DFT results

With HSE06, we obtain for TlIn$_{3}$Br$_{4}$ [Pmmn] a calculated smallest direct gap of 1.90 eV. Experiment gives BCl3 (hexagonal, P63) a density of 1.8 g/cm³ (calculated from unit cell). Calculations on BCl3 [P63/m] with r²SCAN yield a density of 1.75 g cm⁻³, a decomposition energy (negative if stable) of -427 meV/atom and an atomisation energy per atom of 3.64 eV per atom. With PBEsol, we obtain for Zr$_{2}$CS MAX phase [P6$_{3}$/mmc] a PBEsol temperature derivative of pressure at constant volume and 300 K of 3.36 MPa/K and an absolute value of the average CLTE at 300 K, calculated with PBEsol of 6.3 ×10⁻⁶ K⁻¹. Calculations on BaCaAs$_{2}$O$_{7}$ [P2$_{1}$/c] with r²SCAN+rVV10 yield a mean atomic volume of 16.1 A^3/atom. With r²SCAN, we obtain for NiAsP [Cc] (remark: without LO-TO splitting) an ω$_{max}$(Γ) of 422 1/cm. Calculations on Dion–Jacobson layered perovskite CsBa$_{2}$Nb$_{3}$O$_{10}$ with r²SCAN yield a decomposition energy (negative if stable) of -9 meV/atom. With r²SCAN+rVV10, we obtain for Sr$_{4}$SbAsO [I4mm] a mean atomic volume of 28.9 A^3/atom. Calculations on CdGeN$_{2}$ [I$\bar{4}$2d] with HSE06 yield a formation energy of 0.02 eV per atom. With PBEsol, we obtain for MgPtGe [Pnma] a formation energy of -0.58 eV per atom. With r²SCAN+rVV10, we obtain for Ba3Sc2O5Cl2 [I4/mmm] a maximum Brillouin figure of merit n⁷p²/(ρv) of 135.4 10⁻⁹ m² s/kg, a mean refractive index change per unit pressure of 6.68 10⁻³ per GPa, a highest photoelastic stress coefficient of 3.99 per TPa and a highest AO figure of merit for longitudinal acoustic waves of 6.80 10⁻¹⁵ s³/kg. Calculations on Tl$_{5}$O$_{2}$ [P$\bar{3}$m1] with r²SCAN yield a hyperbolic bandwidth of 0.13 eV, a chroma in the L*a*b* color space of 7, a CIE L* of 67, an a* (redness/greenness) of -7, a CIELAB yellow-blue coordinate b* of 0.00 and a lowest plasma energy ħω_p over all polarisations of 2.22 eV. With r²SCAN+rVV10, we obtain for AcRu$_{2}$As$_{2}$ [I4/mmm] a formation energy of -0.84 eV per atom. With r²SCAN, we obtain for ZrSe2 [Fd-3m] a mean atomic volume of 26.7 A^3/atom. Calculations on VP$_{2}$ [C2/m] with r²SCAN+rVV10 yield a degree of current spin polarization (negative when minority-spin dominated) of 0.0 %, a root-mean-square band velocity at E$_{F}$ of 2.66 10⁵ m/s, a lowest plasma frequency ω$_{p}$ along any direction of 0.93 eV, a ρλ figure of merit of 104.7 10⁻¹⁶ Ω m², a ρλ along the best axis of 75.4 10⁻¹⁶ Ω m² and a (ρλ)_max (worst axis) of 131.4 10⁻¹⁶ Ω m². With r²SCAN+rVV10, we obtain for RbOs2O8I [P63/mmc] a formation energy of -1.06 eV per atom. Calculations on Ca$_{3}$Pd$_{2}$ [R$\bar{3}$] with r²SCAN yield a mean atomic volume of 25.9 A^3/atom. Calculations on Re4Tc [P63/mmc] with r²SCAN yield a formation energy of 0.04 eV per atom. With r²SCAN, we obtain for Li$_{2}$TaSbO$_{6}$ [P2/c] a magnetic moment per atom of 0.00 μB per atom. With r²SCAN+rVV10, we obtain for SrSnSe$_{2}$ [P2$_{1}$/m] a formation energy of -1.39 eV per atom. With linear response in PBEsol, we obtain for NaTl-type LiCd [Fd-3m] an electron-phonon interaction constant λ of 0.40. With r²SCAN, we obtain for LaW$_{2}$O$_{6}$ [P4/mmm] a formation energy of -2.62 eV per atom. As measured, CuGaSe2 (I-42d) has a volume of 21.76 Å³/atom (293 K, diffraction). With self-consistent phonons (a learned potential corrected by r²SCAN, on DFT's structure as the potential relaxed it when warm), we obtain for chalcopyrite CuGaSe$_{2}$ [I$\bar{4}$2d] (temperature: 300) a lowest static phonon frequency in the supercell at 300 K (SCPH, r2SCAN-corrected potential) of 36 1/cm, a static-limit frequency of the lowest-lying mode that doubles the unit cell, from SCPH at 300 K with a machine-learned potential corrected to the r2SCAN level of 52 1/cm, a static frequency of the lowest Γ-point optical phonon at 300 K from SCPH with an r2SCAN-corrected potential of 62 1/cm, a lowest optical ω$_{static}$(Γ), if polar (SCPH, 300 K, r2SCAN-corrected MLP) of 62 1/cm, an anharmonicity score σ^A at 300 K from SCPH using an r2SCAN-corrected MLIP of 0.25 and a mean atomic volume at 300 K by SCPH with an r²SCAN-corrected machine-learned force field of 22.04 A^3/atom. With PBEsol, for the best-conducting or the mean polarisation, we obtain for BaCu$_{2}$As$_{2}$ [I4/mmm] (wavelength: 555, thickness: 10) (remark: above a zero of ε1 at 1.35 eV that is too damped to count) a ħω_p of the lowest plasmon (most conductive polarisation or polarisation average) of 12.42 eV. With the Bethe-Salpeter equation (on r²SCAN's bands), we obtain for NaSrInO$_{3}$ [C2/m] a BSE-calculated electron–hole binding energy of the lowest-lying spin-singlet exciton of 0.353 eV and an energy of the first bright exciton relative to the lowest singlet exciton of 92 meV. In the lab, SnO2 (tetragonal, P42/mnm) shows a cohesive energy of 4.77 eV per atom (atomization enthalpy at 298 K, thermochemical cycle). In the lab, SnO2 (tetragonal, hexagonal or orthorhombic) shows a density of 6.95 g/cm³. With r²SCAN, we obtain for anatase-type SnO$_{2}$ a density of 6.13 g cm⁻³, a decomposition energy (negative if stable) of 86 meV/atom and an atomisation energy per atom of 4.76 eV per atom. With r²SCAN+rVV10, we obtain for YAgSe$_{2}$ [R$\bar{3}$m] a calculated smallest direct gap of 2.36 eV. With isotropic Eliashberg theory in r²SCAN, we obtain for YMgRh$_{4}$ [P6$_{3}$mc] a superconducting critical temperature T$_{c}$ (isotropic Migdal–Eliashberg, r2SCAN) of 0.0 K. With r²SCAN, we obtain for GeH [P6$_{3}$/mmc] an electron effective mass for density of states calculations of 0.18 m_e, an effective electron mass m$_{n}$* in the direction of lowest mass of 0.06 m_e, an electron effective mass in the heaviest direction of 1.73 m_e, an energy separation to the next conduction band at the CBM of 0.20 eV, a hole density-of-states effective mass of 2.09 m_e and a lowest hole effective mass in any crystal direction of 0.29 m_e. With HSE06+D3, we obtain for SbF$_{3}$ [Pmmn] a magnetic moment per atom of 0.00 μB per atom. Calculations on LaCoGe$_{2}$Si [I4mm] with r²SCAN yield a mean atomic volume of 18.0 A^3/atom. With HSE06, we obtain for WO$_{2}$I$_{2}$ [Imm2] a calculated bandgap energy of 0.57 eV. With r²SCAN, we obtain for TbTl$_{7}$ [Fm$\bar{3}$m] a formation energy of -0.13 eV per atom.